Calculated properties

## CrB-type NdGa, +1% biaxial strain in the (010) plane
PET-OMat-S (machine-learned potential) results
volume: 27 Å³/atom
measured: unstrained NdGa (Cmcm): volume = 26.04 Å³/atom (diffraction)